[DFT (LDA)] hcp Ru (P63/mmc), +1.5% biaxial strain in the (10-10) plane: density of states N(E) averaged over approximately E_F ± 0.2 eV = 0.845 states/eV per atom, average v_F = 6.281 10⁵ m/s
[DFT-PBE] Ag3Cd (Pnnm), -0.5% isotropic strain within the (100) plane: density of states N(E) averaged over approximately E_F ± 0.2 eV = 0.284 states/eV per atom, strain-induced change in total energy = 0.390 meV per atom, average in-plane stress (tensile positive) = -0.625 GPa
[revTPSS] TiPt3Si3Ge (Pm), +2% uniaxial strain along [010]: density of states N(E) averaged over approximately E_F ± 0.2 eV = 0.538 states/eV per atom
[DFT-PBEsol] rocksalt hafnium(III) nitride: density of states N(E) averaged over approximately E_F ± 0.2 eV = 0.311 states/eV per atom, average v_F = 10.75 10⁵ m/s, direction-averaged ω_p = 9.170 eV, (ρλ)_avg over directions = 6.606 10⁻¹⁶ Ω m²; vs measured: HfN (Fm-3m): plasma energy = 7.3 eV (film, 295 K, Drude-Lorentz fit to published optical spectra)
[DFT-PBEsol] Ba2TiVS6 (P-3m1), +0.75% uniaxial strain parallel to [11-20] (remark: doubtful): density of states N(E) averaged over approximately E_F ± 0.2 eV = 0.336 states/eV per atom
[DFT-PBE] lanthanum dialuminide (Cmmm): density of states N(E) averaged over approximately E_F ± 0.2 eV = 0.638 states/eV per atom
[DFT-PBEsol] FeB-type lanthanum monosilicide, under an applied pressure of 3 GPa: density of states N(E) averaged over approximately E_F ± 0.2 eV = 0.875 states/eV per atom, melting point = 1734 K; vs measured: LaSi (Pnma) at ambient pressure: melting point = 1893 K (polycrystal, differential thermal analysis)
[DFT-PBEsol] WAlN2 (P3m1), +3% isotropic strain within the (0001) plane: density of states N(E) averaged over approximately E_F ± 0.2 eV = 0.731 states/eV per atom, average v_F = 2.289 10⁵ m/s
[DFT-PBEsol] LaCa (P4/mmm): density of states N(E) averaged over approximately E_F ± 0.2 eV = 1.570 states/eV per atom, average v_F = 3.184 10⁵ m/s
[r2SCAN+D3(BJ)] AlB3N3As (P3m1), under an applied pressure of 4 GPa: density of states N(E) averaged over approximately E_F ± 0.2 eV = 0.196 states/eV per atom
[AM05] Pd4GeTi (P-6m2), under an applied pressure of 3 GPa: density of states N(E) averaged over approximately E_F ± 0.2 eV = 0.715 states/eV per atom
[vdW-DF-C09] TaMnB2 (Amm2), +1.5% isotropic strain within the (010) plane: density of states N(E) averaged over approximately E_F ± 0.2 eV = 0.555 states/eV per atom, average v_F = 3.010 10⁵ m/s, spin polarisation near the Fermi level = 35.66 %, largest on-site spin moment = 1.692 μ_B
[DFT-PBE] Li4Au2SnPb (R3m), on the lattice of Li4Au2GaPb: density of states N(E) averaged over approximately E_F ± 0.2 eV = 0.241 states/eV per atom
[DFT (LDA)] TiAl (P-6m2): density of states N(E) averaged over approximately E_F ± 0.2 eV = 1.173 states/eV per atom, average v_F = 3.064 10⁵ m/s, largest on-site spin moment = 0.000 μ_B
[DFT-PBEsol] famatinite-type Cu3AsSe4: density of states N(E) averaged over approximately E_F ± 0.2 eV = 0.327 states/eV per atom
[PBE+D3(BJ)+SOC] Sn2CGe (P-4m2), under an applied pressure of 2 GPa: density of states N(E) averaged over approximately E_F ± 0.2 eV = 0.160 states/eV per atom, average v_F = 3.693 10⁵ m/s